## ZnO (P6_3/mmc)
vdW-DF-cx results
volume per atom: 13.9 Å3/atom
measured: ZnO (P63mc): volume = 11.90 Å³/atom (298 K, diffraction)

## ordered Mg0.5Zn0.5O (Fd-3m)
DFT-LDA results
volume per atom: 9.2 Å3/atom

## Li2AgH3 (C2/m)
BLYP results
volume per atom: 9.4 Å3/atom

## Na2VMoO4 (C2/m), (010) plane strained biaxially by +1.5%
DFT (PBEsol) results
remark: doubtful
volume per atom: 10.4 Å3/atom

## Al6P5As (R3)
DFT (PBE) results
volume per atom: 21.3 Å3/atom

## WTe2 (R3m)
rev-vdW-DF2 results
volume per atom: 25.7 Å3/atom

## La2FeIn6Sn2 (P4/mmm)
DFT (PBE) results
volume per atom: 25.7 Å3/atom

## ordered Cd0.5Zn0.5Te (P-4m2), under uniaxial strain of -1% in the [100] direction
bond-order (force field) results
volume per atom: 30.5 Å3/atom

## ordered Sn0.375Si0.625 (R3m), (0001) plane strained biaxially by +2%
DFT (PBE) results
volume per atom: 26.8 Å3/atom

## R8 Ge
DFT (PBE) results
volume per atom: 21.6 Å3/atom
measured: Ge (Fd-3m): volume = 22.64 Å³/atom (298 K, diffraction)

## cubic BaSnO3 (Pm-3m), initialized in Pm-3m symmetry
DFT (PBEsol) results
volume per atom: 14.1 Å3/atom
measured: volume = 13.87 Å³/atom (diffraction)

## chalcopyrite ZnGeAs2 (I-42d), under uniaxial strain of +1.5% in the [001] direction
r2SCAN meta-GGA results
volume per atom: 22.6 Å3/atom
measured: unstrained ZnGeAs2 (I-42d): volume = 22.40 Å³/atom (diffraction)

## CdZn2S3 (Imm2), +0.5% biaxial strain in the (100) plane
Stillinger-Weber (force field) results
volume per atom: 21.5 Å3/atom

## ZnTiCO (R3m), (10-10) plane strained biaxially by +1.5%
DFT (PBE) results
volume per atom: 13.1 Å3/atom

## LuMn4P12 (Im-3)
DFT (PBE) results
volume per atom: 14.5 Å3/atom

## SiO2 (Cmce), under uniaxial strain of +1% in the [010] direction
MACE-MPA-0+D3(BJ) (machine-learned potential) results
volume per atom: 17.5 Å3/atom
measured: unstrained SiO2 (P3221): volume = 13.03 Å³/atom (diffraction)